First-principles data

Cd₄Zn₂S₃Se₃ (space group P3m1) by PET-OMAD-S+D3(BJ) (machine-learned potential) → shear modulus (Hill average) 18.35 GPa, Young's modulus (Hill average) 50.17 GPa, elastic constant C11 84.98 GPa, elastic constant C12 51.69 GPa, elastic constant C13 45.73 GPa, elastic constant C33 112.6 GPa
BaSb2 (space group P6/mmm) by PBE+D3 → elastic Debye temperature 133.5 K
Al₄PAs₃ (space group Cm) by LAK (remark: doubtful) → electron effective mass 0.39 m_e
ε-In₂S₃, +2.4% (0001) biaxial strain, out-of-plane dimension fixed by PBE (remark: without LO-TO splitting) → highest zone-center phonon 290 cm-1 [measured: unstrained In2S3 (tetragonal defect spinel, I41/amd): highest zone-centre phonon = 367 cm⁻¹ (Raman scattering)]